Computed values

Calculations on Sr3ZnAl3Ge2 in P-62m with r2SCAN yield a real part of the dielectric constant at a wavelength of 633 nm of -0.98 and an ε2 at 633 nm of 24.
With r2SCAN+rVV10, we obtain for β-BiI in C2/m a volume of 40.5 A^3/atom. In experiments on it, the volume is 39.78 Å³/atom (diffraction).
Calculations on Br6CsMnSe in No. 1 with r2SCAN+U+rVV10 yield an average Bader volume of Cs of 38.5 Å^3, an average Bader volume of Mn of 14.6 Å^3, an average Bader volume of Se of 21.1 Å^3 and an average Bader volume of Br of 37.3 Å^3.
Calculations on Nb2Fe3Ni in R-3m with r2SCAN yield an elastic modulus c11 of 292 GPa, an elastic modulus c12 of 114 GPa, an elastic modulus c13 of 115 GPa, an elastic modulus c33 of 351 GPa, an elastic modulus c44 of 64.1 GPa and an elastic modulus c14 of 14.2 GPa.
Calculations on C12H6N2O2S2 in No. 14 with r2SCAN+rVV10 yield an energy above hull (E_hull) of 249 meV per atom, a cohesive energy (E_coh) of 5.42 eV/atom and a ρ_calc of 1.71 g/cm³.
With r2SCAN+rVV10, we obtain for SSe2Tl3 in No. 71 a Fermi-level DOS including spin-orbit effects of 0.38 per eV per atom.
Calculations on Mg10Pd2Sr in No. 69 with r2SCAN yield a real part of the dielectric constant at a wavelength of 633 nm of -16 and an ε2 at 633 nm of 12.
With r2SCAN+rVV10, we obtain for C12H20CoN6O8S2 in C2/m a calculated Eg (direct) of 1.29 eV.
Calculations on HfNiRhAu in Pmmm with r2SCAN yield a spectral reflectance R(λ) at 450 nm of 60 %, a spectral reflectance R(λ) at 550 nm of 60 %, a spectral reflectance R(λ) at 633 nm of 59 % and a spectral reflectance R(λ) at 650 nm of 60 %.
Calculations on hafnium dodecaboride in No. 225 with r2SCAN yield a Fermi-level DOS including spin-orbit effects of 0.10 per eV per atom and an E_coh with spin-orbit coupling of 6.37 eV/atom.
With r2SCAN, we obtain for Ge6Ni6Sc in No. 71 a spectral position of the reflectivity minimum of 400 nm and a reflectance at the dip minimum of 41 %.
Calculations on CoRu2Y3 in No. 123 with r2SCAN yield a calculated VBM–CBM gap of 0.00 eV.
With r2SCAN, we obtain for As2CsFe2 in No. 139 a number of electrons in occupied 4p states per As atom of 4.2 and an occupied As 4p band center relative to the valence band maximum of -2.74 eV.
With r2SCAN+U, we obtain for Ni3(PO4)2 in Cmce a spin splitting between the valence band edges of 0.09 eV and an opposite-spin conduction band edge above the CBM of 0.23 eV.
Calculations on HfFe2Si2 in I4/mmm with r2SCAN yield a spectral reflectance R(λ) at 450 nm of 47 %, a spectral reflectance R(λ) at 550 nm of 57 %, a spectral reflectance R(λ) at 633 nm of 56 % and a spectral reflectance R(λ) at 650 nm of 55 %.
Calculations on IrPtSn2 in No. 164 with r2SCAN yield a Fermi-level DOS including spin-orbit effects of 0.40 per eV per atom.